{"compound": "Cd4Ni3", "space_group": "No. 166", "method": "MACE-MPA-0 (machine-learned potential)", "remark": "without LO-TO splitting", "top zone-centre optical mode [cm-1]": 236}
{"compound": "enstatite (MgSiO3)", "system": "strained +4.5% in shear between [010] and [001]", "method": "r²SCAN", "remark": "without LO-TO splitting", "top zone-centre optical mode [cm-1]": 1152, "experiment": "unstrained MgSiO3 (Pbca): highest zone-centre phonon 1152 cm⁻¹ (60 K, polarised infrared reflectance)"}
{"compound": "Sc2CaO4", "space_group": "No. 227", "method": "GGA-PBEsol", "remark": "without LO-TO splitting", "top zone-centre optical mode [cm-1]": 624}
{"compound": "Pd4AuY", "space_group": "No. 216", "method": "GGA-PBEsol", "remark": "without LO-TO splitting", "top zone-centre optical mode [cm-1]": 312}
{"compound": "Cu3AlCo3", "space_group": "No. 44", "method": "PET-OMat-S (machine-learned potential)", "remark": "without LO-TO splitting", "top zone-centre optical mode [cm-1]": 302}
{"compound": "C10H6B2F4N4", "space_group": "No. 12", "system": "P = 6 GPa", "method": "MACE-MPA-0+D3(BJ) (machine-learned potential)", "remark": "without LO-TO splitting", "top zone-centre optical mode [cm-1]": 3483}
{"compound": "HfVCoSi2", "space_group": "I-4m2", "method": "MACE-MPA-0 (machine-learned potential)", "remark": "without LO-TO splitting", "top zone-centre optical mode [cm-1]": 563}
{"compound": "BeCd5Se4Te2", "space_group": "No. 156", "method": "PET-OMat-S+D3(BJ) (machine-learned potential)", "remark": "without LO-TO splitting", "top zone-centre optical mode [cm-1]": 518}
{"compound": "Sn2AgNi", "space_group": "No. 11", "method": "GGA-PBEsol", "remark": "without LO-TO splitting", "top zone-centre optical mode [cm-1]": 185}
{"compound": "HgLiRbTe2", "space_group": "No. 119", "method": "DFT-LDA", "remark": "without LO-TO splitting", "top zone-centre optical mode [cm-1]": 277}
{"compound": "HgCu2SiS3Se", "space_group": "No. 8", "method": "GGA-PBEsol", "remark": "without LO-TO splitting", "top zone-centre optical mode [cm-1]": 487}
{"compound": "AlGa2As3", "space_group": "No. 119", "system": "(001) biaxial strain, ε = -1.2%", "method": "GGA-PBEsol", "remark": "without LO-TO splitting", "top zone-centre optical mode [cm-1]": 381}
{"compound": "C3NH5I", "system": "isolated sheet, cell parameters taken from C3NH5Br", "method": "GGA-PBEsol", "remark": "without LO-TO splitting", "top zone-centre optical mode [cm-1]": 3109}
{"compound": "InLiGeS4", "space_group": "No. 82", "method": "GGA-PBEsol", "remark": "without LO-TO splitting", "top zone-centre optical mode [cm-1]": 388}
{"compound": "Sn4AgRu2", "space_group": "No. 166", "method": "PET-MAD-S 1.6 (machine-learned potential)", "remark": "without LO-TO splitting", "top zone-centre optical mode [cm-1]": 192}
{"compound": "Ga6O", "space_group": "No. 166", "method": "MACE-MPA-0 (machine-learned potential)", "remark": "without LO-TO splitting", "top zone-centre optical mode [cm-1]": 506}